| formula | symmetry | system | theory | remark | maximum zone-center phonon frequency (no LO-TO splitting) [1/cm] | experiment |
|---|---|---|---|---|---|---|
| AgCd2AlSe4 | I-42m | - | PET-OMAD-S (machine-learned potential) | without LO-TO splitting | 339 | - |
| LuCdPO | R-3m | - | MACE-MPA-0 (machine-learned potential) | without LO-TO splitting | 474 | - |
| SrTi2C2 | I4/mmm | - | r²SCAN | without LO-TO splitting | 560 | - |
| antiferrodistortive strontium titanium oxide | - | ε_[100] = +1%, uniaxial | GGA-PBEsol | without LO-TO splitting | 817 | unstrained SrTiO3 (cubic perovskite, Pm-3m): highest zone-centre phonon = 546.1 cm⁻¹ (single crystal, 300 K, FTIR reflectivity) |